## Al2InBSb4 [#156]
PBEsol results
elastic constant C33: 129.4 GPa
elastic constant C44: 22.71 GPa
νH: 0.291
empirically predicted hardness HV: 4.044 GPa
polycrystalline P-wave velocity: 4.253 km s⁻¹
polycrystalline transverse sound velocity: 2.308 km s⁻¹

## silver barium iridium hydride AgBaIrH6 [#216]
PBEsol results
electron band mass: 0.62 mₑ

## barium lithium oxide Ba2LiO3 [#71]
MACE-MPA-0 (machine-learned potential) results
enthalpy of formation: -2.17 eV per atom

## ordered CaGeTe0.5Se1.5 [#6]
GLLB-SC results
electron band mass: 0.29 mₑ

## K3RbF8 [Immm]
HSE06 results
enthalpy of formation: -1.48 eV per atom

## strontium cadmium tin silicide SrCd2SnSi [#107]
r2SCAN results
enthalpy of formation: -0.29 eV per atom

## Ta-Rh-Zn compound TaRh2Zn [#139]
revTPSS results
enthalpy of formation: -0.59 eV per atom

## B3P2Sb [P3m1]
PBE0 results
calculated band gap: 1.60 eV

## Mn-Rh-Pt-Al compound MnRhPtAl [#216]
HSE06 results
net magnetic moment μ: 1.27 μ_B/atom

## NiHgF6 [R-3]
r²SCAN+rVV10 results
calculated minimum direct energy gap: 1.869 eV

## MoSiGe [#153], at 6 GPa
HSE06 results
lattice parameter along the a axis: 4.628 Å
c: 6.603 Å
D_calc: 7.998 g/cc
average nearest-neighbor distance ⟨dNN⟩: 2.570 Å
minimum first-shell distance around Si: 2.569 Å
longest Si–X distance (X = first-shell neighbor): 2.685 Å

## Na6OTe2 [P-3m1]
r²SCAN+D4 results
softest optical mode frequency at q = 0 (negative if unstable): 42.50 cm⁻¹
⟨ε∞⟩: 4.330
n_avg (long-wavelength limit, mean over directions): 2.081
signed birefringence (nε − nω): 0.046

## Zn-Ga compound Zn3Ga5 [#166]
MACE-MPA-0 (machine-learned potential) results
softest optical mode frequency at q = 0 (negative if unstable): -27.95 cm⁻¹

## β-SeO2
rVV10 results
volume: 14.7 A^3/atom
observed: SeO2 (P42/mbc): volume = 14.65 Å³/atom (173 K, diffraction)

## titanium tungsten niobium carbide TiW2NbC4 [#25]
HSE06 results
DOS within ~0.2 eV of EF: 0.309 states/eV per atom

## Sr4As2N [#139]
PET-OMat-S (machine-learned potential) results
G_VRH: 21.76 GPa
VRH Young's modulus: 55.81 GPa
elastic constant C11: 66.23 GPa
elastic constant C12: 31.75 GPa
elastic constant C13: 28.31 GPa
elastic constant C33: 76.00 GPa

## potassium calcium magnesium arsenide K2CaMgAs2 [#115]
PBEsol results
remark: without LO-TO splitting
highest Γ-point phonon frequency: 254 cm⁻¹

## Si3CGe2 [I-4m2], -3.6% uniaxial strain along [110]
HSEsol results
volume: 16.5 A^3/atom

## R-Nb2O5 [C2/m], -1% uniaxial strain along [010]
DD-r²SCANH results
calculated minimum direct energy gap: 5.121 eV
observed: unstrained Nb2O5 (orthorhombic, Pbam): band gap = 3.5 eV

## manganese arsenide Mn5As [#65]
MACE-MPA-0 (machine-learned potential) results
volume: 11.5 A^3/atom

## Y-Al compound YAl2 [#191], +1% isotropic strain within the (0001) plane
TPSS results
volume: 20.9 A^3/atom

## HfTa3CN3 [P3m1]
r²SCAN+SOC results
volume: 10.9 A^3/atom

## ordered Cs0.5Na0.5MgP [#99]
r2SCAN results
harmonic mean of the directional hole effective masses: 0.744 mₑ

## CIn4Cl6O [#160]
r²SCAN+D3(BJ)-ATM results
volume: 30.3 A^3/atom